According to DFT-LDA, SnIBr2 (space group C2/m) has a volume of 35.7 Å3/atom.

At the GGA-PBEsol level, AgCo2Ta2 (space group P4/mbm) shows a volume of 14.3 Å3/atom.

According to PBEsol+D3(BJ), CO2 (space group P4_2/mnm) (at p = 0.5 GPa) has a volume of 13.2 Å3/atom. In the lab, CO2 (Pa-3) at ambient pressure shows a volume of 14.82 Å³/atom (150 K, diffraction).

At the r²SCAN level, MoLaN3 (space group P2_1/m) shows a volume of 16.9 Å3/atom.

According to PET-OMat-S+D3(BJ) (machine-learned potential), VMg2O3 (space group Immm) has a volume of 9.8 Å3/atom.

According to r²SCAN, alpha-NbO2 (space group I41/a) (at 3 GPa) has a volume of 11.6 Å3/atom. Experiment gives NbO2 (I41/a) at ambient pressure a volume of 11.72 Å³/atom (diffraction).

According to PET-OMAD-S (machine-learned potential), GeSn8C (space group R3m) has a volume of 29.4 Å3/atom.

According to rev-vdW-DF2, FeGe6Se3Te4 (space group R3m) has a volume of 24.1 Å3/atom.

According to GGA-PBEsol, Zr2Ba2S5 (space group P4/mmm) has a volume of 24.8 Å3/atom.

At the GGA-PBEsol level, Sc2Ti2O7 (space group Fd-3m) (at 8 GPa) shows a volume of 10.2 Å3/atom.

At the DFT-LDA level, Zn2YAl (space group Fm-3m) shows a volume of 16.9 Å3/atom.

According to r2SCAN+rVV10, C4H12F4O2S2Sn2 (space group P-1) (at p = 4.5 GPa) has a volume of 9.4 Å3/atom.